First-principles data

vdW-DF3-opt2 run on rock-salt LaN finished: longitudinal acoustic velocity (vL) = 5.66 km s⁻¹, transverse speed of sound = 3.19 km s⁻¹, θ_Debye = 401 K; vs experimental value: Debye temperature = 300 K (B1, calorimetric, computed per mole of metal atoms only, low-temperature specific heat)
BLYP run on half-Heusler TiCoSb (F-43m) finished: longitudinal acoustic velocity (vL) = 5.44 km s⁻¹, transverse speed of sound = 3.02 km s⁻¹, θ_Debye = 383 K; vs experimental value: longitudinal speed of sound = 5.691 km/s (half-Heusler, ceramic), transverse speed of sound = 3.237 km/s, Debye temperature = 416 K (polycrystal, from elastic constants, from speeds of sound)